Calculated properties

Al1 Sb1 Te1 Zn1 (R3m) | r2SCAN+rVV10 | B_0: 46 GPa
Ba7 Fe4 Mg1 Mn4 O24 (Cm), neutral O vacancy defect (Vac_O) | DFT (r2SCAN) | change in total cell magnetization due to one vacancy: 2 μB
γ-diindium triselenide | derived from a search for surface states (r2SCAN+rVV10) (remark: may differ on a face or cut of like energy; a learned potential puts a cut that couldn't be used 0.12 J/m² lower) | fraction of the bulk semilocal band gap retained at the surface: 86 %
H1 O7 P2 Tl1(11-1) surface (P2_1/c) | r2SCAN+rVV10 | surface energy γ: 0.49 J/m²
B1 F1 N2 Sr2 (Pnma) | an estimate of Ce³⁺'s light (PBEsol ΔSCF and a learned potential's force constants, scaled to measurement) | estimated Ce³⁺ 5d→4f emission energy: 2.44 eV
RbNa3Li12Si4O16 (I4/m) | DFT (r2SCAN) | crystal density: 2.72 g cm⁻³ | ΔE vs. competing phases: -2 meV per atom | atomisation energy per atom: 4.93 eV atom⁻¹
Mn5Si3-type pentatitanium trisilicide | DFT (r2SCAN) | crystal density: 4.38 g cm⁻³ | ΔE vs. competing phases: -38 meV per atom | atomisation energy per atom: 5.47 eV atom⁻¹ | density of states at the Fermi level: 0.49 per eV per atom [experimental value: density = 4.3 g/cm³]
Bi1 Pt1 Sc1(110) surface (F-43m) | r2SCAN+rVV10 | surface energy γ: 1.35 J/m²
Cd1 O5 Zn4(510) surface (Cmc2_1) | DFT (r2SCAN) | surface energy γ: 1.06 J/m²
As1 In3 S2 (Immm), neutral S vacancy defect (Vac_S), S-rich | DFT (r2SCAN) | ΔE_f: 2.00 eV
Pt3Sb (I4/mmm) | DFT (r2SCAN) | crystal density: 17.46 g cm⁻³ | ΔE vs. competing phases: 79 meV per atom | atomisation energy per atom: 5.08 eV atom⁻¹ | density of states at the Fermi level: 0.13 per eV per atom
Zn2SeS (P3m1), (11-20) surface | r2SCAN+rVV10 | valence band maximum below the vacuum level: 6.06 eV
Fe3 Ni1 Si1(110) surface (P2_13) | DFT (r2SCAN) | surface energy γ: 2.25 J/m²
Al7 Mg6 (R-3m) | DFT (r2SCAN) | average energy of a set of vacancies: 0.76 eV
Mo1 Pd1 Zr2 (P4/mmm) | DFT (r2SCAN) | total magnetic moment per atom: 0.00 Bohr magnetons per atom
BaCuTe2 (P21/c) | r2SCAN+rVV10 | E_form: -1.02 eV atom⁻¹